DFT results

[DFT (PBEsol)] monoclinic Sr2ZnUO6 (P21/c, #14): rigidity modulus = 43 GPa, Young's modulus E = 117 GPa
[r2SCAN meta-GGA] La17BiSc6O36 (P1), (001) surface (remark: may be polar): surface energy = 1.19 J/m²
[r2SCAN+U] monoclinic Ca3HfV12O32 (C2/m, #12): calculated band gap = 0.54 eV
[r2SCAN+D4] monoclinic Ta7S12 (C2/m, #12): mass per unit volume = 7.72 g/cm³, signed distance to the hull of all other phases (positive above) = 16 meV/atom, N(E_F) = 0.39 per eV per atom
[r2SCANh] triclinic Ti7GeO16 (P1, #1): calculated smallest direct band-gap energy E_g,dir = 3.67 eV, calculated fundamental gap including spin–orbit effects = 3.67 eV, mass per unit volume = 4.37 g/cm³, signed distance to the hull of all other phases (positive above) = 20 meV/atom
[r2SCAN+rVV10] CdZn2S3 (Cmc21), neutral Zn vacancy: net magnetic moment of the vacancy supercell relative to the pristine supercell = 0.00 Bohr magnetons
[r2SCAN meta-GGA] Ta3Fe8Al (P3m1), (0001) surface: surface energy = 2.37 J/m²
[r2SCAN meta-GGA] hexagonal Fe3Al2Ge (P63/mmc, #194): rigidity modulus = 75 GPa, Young's modulus E = 192 GPa
[r2SCAN meta-GGA] CuMg3O4 (I4/mcm): magnetization M = 0.00 μB per atom
[r2SCAN meta-GGA] orthorhombic Ba2ZnS3 (Pnma, #62): mean atomic volume = 26.9 Å³/atom; vs measured: volume 26.74 Å³/atom (diffraction)
[r2SCAN meta-GGA] tetragonal Al2SiTe (I-42d, #122): high-frequency dielectric constant ε_∞ (r2SCAN) = 9.69
[r2SCAN meta-GGA] orthorhombic CaZrO3 (Pnma): energy barrier for small-polaron hopping of holes = 0.26 eV
[r2SCAN meta-GGA] PdTlAs (P4/nmm) (remark: with spin-orbit coupling): signed distance to the hull of all other phases (positive above) = 63 meV/atom
[r2SCAN+rVV10] rock-salt HfC (Fm-3m, #225): calculated band gap = 0.00 eV
[HSE06 hybrid DFT] monoclinic In2V2O7 (C2/m, #12): mean atomic volume = 13.3 Å³/atom
[HSE06 hybrid DFT] orthorhombic PrInO3 (Pnma, #62) (remark: 4f levels left out): calculated smallest direct band-gap energy E_g,dir = 4.21 eV
[GW (G₀W₀@r2SCAN)] monoclinic Cd2Ge2AsP3 (C2, #5), start: r²SCAN: calculated band gap = 1.33 eV
[r2SCAN meta-GGA] orthorhombic Sr2Ni9Ge (0 1 0) surface (Cmmm, #65): work function φ = 2.67 eV
[r2SCAN meta-GGA] hexagonal BaPd3Au2 (30-31) surface (P6/mmm, #191): work function φ = 3.84 eV
[optB86b-vdW] trigonal Rb2Pt2Ge (P-3m1, #164), non-spin-polarized: mean atomic volume = 35.1 Å³/atom
[DFT (PBEsol)] tetragonal Zr4PtCu (I422, #97): mean atomic volume = 19.0 Å³/atom
[r2SCAN meta-GGA] Ca3Ni4Ge4 (Immm), (103) surface, no spin: surface energy = 1.07 J/m²
[r2SCAN+U] monoclinic FePO4: ΔH_f = -2.19 eV per atom; vs measured: FePO4 (phase not stated): formation enthalpy -299.6 kcal/mol (298 K)
[r2SCAN+rVV10] orthorhombic K2PtTe2 (Immm, #71): ΔH_f = -0.93 eV per atom
[r2SCAN meta-GGA] Ho3AlN (Pm-3m): mass per unit volume = 8.47 g/cm³, signed distance to the hull of all other phases (positive above) = -68 meV/atom, N(E_F) = 0.37 per eV per atom
[r2SCAN meta-GGA] orthorhombic La2TiO5: low-frequency dielectric constant = 34.3
[derived from HSE06, and from the study of doping limits (r2SCAN, against HSE06's band edges)] tetragonal LiCuIn2Se4 (I-4, #82): separation of the n-type and p-type Fermi-level pinning energies = 1.21 eV
[r2SCAN meta-GGA] cubic Sc31RhAg32 (Im-3m, #229): rigidity modulus = 25 GPa, Young's modulus E = 69 GPa
[r2SCAN meta-GGA] hexagonal SmMgAu (P-62m, #189) (remark: 4f moments left out): magnetization M = 0.00 μB per atom
[r2SCAN+U] monoclinic NiWO4: OH* binding free energy ΔG_OH = 2.11 eV, oxygen evolution overpotential η = 0.89 V, ΔG(OH* → O*) = 2.12 eV
[r2SCAN meta-GGA] NaCl-type HgO: mean atomic volume = 14.3 Å³/atom; vs measured: HgO (Imm2): volume 16.13 Å³/atom (diffraction)
[HSE06 hybrid DFT] orthorhombic BaLu2O4 (Cmcm, #63): calculated band gap = 4.38 eV